DFT results

formula, symmetry, experimental value, theory, result
Rb2KRuO4, C2, -, r2SCAN, 2p orbital population per O atom (occupied states) 5.0; O 2p-band center vs. VBM (occupied states) -4.01 eV
Rh3CoLa8, R-3m, -, r2SCAN, saturation magnetization 0.048 T; spin polarization at the Fermi level 0.0 %
Mg5AgIn6, Immm, -, r2SCAN, density of states at the Fermi level 0.36 per eV per atom
Al2ZnCa, Cmcm, -, r2SCAN, imaginary part of the interband dielectric function at 3 eV 17; imaginary part of the interband dielectric function at 5 eV 4.0
Ga4MnY, Pmma, -, r2SCAN, 4d orbital population per Y atom (occupied states) 2.2; Y 4d-band center vs. EF (occupied states) -2.57 eV; 3d orbital population per Mn atom (occupied states) 5.8; Mn 3d-band center vs. EF (occupied states) -2.38 eV; 4s orbital population per Ga atom (occupied states) 1.1; Ga 4s-band center vs. EF (occupied states) -6.49 eV
cadmium telluride, I4/m, CdTe (F-43m): volume 34.01 Å³/atom (diffraction), r2SCAN+rVV10, mean atomic volume 40.8 Å³/atom
ZnPd6Sr2B, R-3m, -, r2SCAN, imaginary part of the interband dielectric function at 3 eV 11; imaginary part of the interband dielectric function at 5 eV 3.8
La4Si3, I-43d, -, r2SCAN, imaginary part of the interband dielectric function at 3 eV 14; imaginary part of the interband dielectric function at 5 eV 7.5
Rh6NbHf, P-6m2, -, r2SCAN, ρλ product along the least favorable axis 9.01 ×10⁻¹⁶ Ω m²
C8H10Cu2I3NO2, P-1, -, r2SCAN+rVV10, Vzz at the N nucleus -1.69 ×10²¹ V/m²; asymmetry parameter of the electric field gradient at N 0.11; size of the N NMR quadrupolar coupling CQ 0.835 MHz; highest-frequency N NQR line 0.650 MHz
W2Nb4Ge3C3, C2/c, -, r2SCAN, 4d orbital population per Nb atom (occupied states) 4.2; Nb 4d-band center vs. EF (occupied states) -3.60 eV; 5d orbital population per W atom (occupied states) 4.9; W 5d-band center vs. EF (occupied states) -3.86 eV; 4s orbital population per Ge atom (occupied states) 1.4; Ge 4s-band center vs. EF (occupied states) -9.27 eV
monoclinic gallium(III) selenide, -, -, r2SCAN, electron mass 13° off the ab-plane normal 0.17 m_e; electron effective mass at 13° from the a axis 0.21 m_e; electron m* (∥ b) 0.23 m_e
GaRu5Zr2B2, P4/mbm, -, r2SCAN, average interband contribution to Im(ε) in the 800–2500 nm range 29
Rb3CaSn2Br9, P-3m1, -, r2SCAN + SOC, valence-band spin splitting Δv 0.00 meV; valence-band spin-splitting coefficient α 0.00 eV Å; split-off gap in the conduction band 0.42 eV; conduction-band spin splitting Δc 0.00 meV; conduction band spin splitting parameter αc 0.00 eV Å
Au7MgBa2, P-4m2, -, r2SCAN, imaginary part of the interband dielectric function at 0.5 eV 37; imaginary part of the interband dielectric function at 0.75 eV 34; imaginary part of the interband dielectric function at 1 eV 38; imaginary part of the interband dielectric function at 1.25 eV 28; imaginary part of the interband dielectric function at 1.5 eV 19; imaginary part of the interband dielectric function at 2 eV 9.8
YbFrTe2, R-3m, -, r2SCAN+rVV10, net spin moment 0.00 μ_B/atom